| compound | space group | functional | remark | result | experimental value |
|---|---|---|---|---|---|
| Ni₂Gd₂O₇ | Fd-3m | r²SCAN | the magnetic order is undecided | maximum local magnetic moment 6.78 μ_B; J_s 0.00 T; energy of the lowest non-ferromagnetic order relative to the ferromagnetic state -3 meV per magnetic atom | - |
| nickel bromate (Ni(BrO₃)₂) | P2₁/c | r2SCAN+U | - | maximum local magnetic moment 1.71 μ_B; J_s 0.19 T; energy of the lowest non-ferromagnetic order relative to the ferromagnetic state 1 meV per magnetic atom | - |
| TiFeCo4Ge2 | I41/amd | r²SCAN | - | maximum local magnetic moment 3.11 μ_B; J_s 0.98 T; modulus of the electron spin polarization P(E_F) 100 %; energy of the lowest non-ferromagnetic order relative to the ferromagnetic state 109 meV per magnetic atom | - |
| BiBa₃N₄ | Immm | r²SCAN | - | maximum local magnetic moment 0.21 μ_B; J_s 0.00 T; modulus of the electron spin polarization P(E_F) 0.00 %; energy of the lowest non-ferromagnetic order relative to the ferromagnetic state -43 meV per magnetic atom | - |
| LiCuO2 | R-3m | r2SCAN+U+rVV10 | - | maximum local magnetic moment 0.99 μ_B; J_s 0.00 T; energy of the lowest non-ferromagnetic order relative to the ferromagnetic state -12 meV per magnetic atom | - |
| Ir₆Ca₄O₁₉ | I23 | r²SCAN | - | maximum local magnetic moment 0.64 μ_B; J_s 0.00 T; modulus of the electron spin polarization P(E_F) 0.00 %; energy of the lowest non-ferromagnetic order relative to the ferromagnetic state -31 meV per magnetic atom | - |
| NbAlMnO₅ | P-1 | r2SCAN+U | - | maximum local magnetic moment 4.16 μ_B; J_s 0.00 T; energy of the lowest non-ferromagnetic order relative to the ferromagnetic state -1 meV per magnetic atom | - |
| Ti₃O₄ | P2₁/c | r2SCAN+U | - | maximum local magnetic moment 1.21 μ_B; J_s 0.00 T; energy of the lowest non-ferromagnetic order relative to the ferromagnetic state -107 meV per magnetic atom | - |
| IrScBa₂O₆ | Fm-3m | r²SCAN | - | maximum local magnetic moment 0.82 μ_B; J_s 0.17 T; modulus of the electron spin polarization P(E_F) 100 %; energy of the lowest non-ferromagnetic order relative to the ferromagnetic state 39 meV per magnetic atom | - |
| Sc₄MnNi₃O₁₂ | P-1 | r2SCAN+U | - | maximum local magnetic moment 2.65 μ_B; J_s 0.42 T; energy of the lowest non-ferromagnetic order relative to the ferromagnetic state 6 meV per magnetic atom | - |
| CoMgO₂ | P3m1 | r²SCAN | - | maximum local magnetic moment 2.40 μ_B; J_s 0.00 T | - |
| Gd2Y2O4TeF2 | I4/mmm | HSE06 | the magnetic order is undecided | maximum local magnetic moment 6.87 μ_B; J_s 0.91 T; energy of the lowest non-ferromagnetic order relative to the ferromagnetic state 0.0 meV per magnetic atom | - |
| Pd₆PbNaO₈ | Pm-3 | r²SCAN | - | maximum local magnetic moment 0.04 μ_B; J_s 0.04 T; modulus of the electron spin polarization P(E_F) 48 % | - |
| Cu3Nb2O8 | P-1 | r2SCAN+U | - | maximum local magnetic moment 0.71 μ_B; J_s 0.00 T; energy of the lowest non-ferromagnetic order relative to the ferromagnetic state -7 meV per magnetic atom | ordered moment 0.89 μB (triclinic, polar helicoidal magnetic phase, powder, for Cu, 1.6 K) |
| Fe2Co3Al | P4/mmm | r²SCAN | - | maximum local magnetic moment 3.04 μ_B; J_s 1.71 T; modulus of the electron spin polarization P(E_F) 66 %; energy of the lowest non-ferromagnetic order relative to the ferromagnetic state 14 meV per magnetic atom | - |
| BaSr2Y2Cu2PtO10 | Cm | r2SCAN+U | - | maximum local magnetic moment 0.64 μ_B; J_s 0.00 T; energy of the lowest non-ferromagnetic order relative to the ferromagnetic state -3 meV per magnetic atom | - |
| AlWB₂O₆ | R-3 | r2SCAN+U | - | maximum local magnetic moment 1.61 μ_B; J_s 0.00 T; energy of the lowest non-ferromagnetic order relative to the ferromagnetic state -10 meV per magnetic atom | - |
| TmCrS3 | P6322 | r²SCAN | 4f moments left out | maximum local magnetic moment 2.64 μ_B; J_s 0.00 T; energy of the lowest non-ferromagnetic order relative to the ferromagnetic state -84 meV per magnetic atom | - |
| MnBiSbO₆ | P312 | r2SCAN+rVV10 | - | maximum local magnetic moment 2.49 μ_B; J_s 0.00 T; energy of the lowest non-ferromagnetic order relative to the ferromagnetic state -10 meV per magnetic atom | - |
| MnCdBi₂O₆ | R3 | r2SCAN+U | the magnetic order is undecided | maximum local magnetic moment 2.67 μ_B; J_s 0.26 T; energy of the lowest non-ferromagnetic order relative to the ferromagnetic state 0.0 meV per magnetic atom | - |
| AlFeMg₃GeO₈ | R3m | r2SCAN+U | - | maximum local magnetic moment 3.77 μ_B; J_s 0.00 T; energy of the lowest non-ferromagnetic order relative to the ferromagnetic state -13 meV per magnetic atom | - |
| Ti3AgN | Pm-3m | r²SCAN | - | maximum local magnetic moment 0.22 μ_B; J_s 0.00 T; modulus of the electron spin polarization P(E_F) 0.00 %; energy of the lowest non-ferromagnetic order relative to the ferromagnetic state -4 meV per magnetic atom | - |
| CuPbGe₂O₆ | P2₁/c | r2SCAN+U | - | maximum local magnetic moment 0.73 μ_B; J_s 0.00 T; energy of the lowest non-ferromagnetic order relative to the ferromagnetic state -4 meV per magnetic atom | - |
| CrNdS₃ | Pnma | r²SCAN | 4f moments left out | maximum local magnetic moment 2.71 μ_B; J_s 0.00 T; energy of the lowest non-ferromagnetic order relative to the ferromagnetic state -17 meV per magnetic atom | - |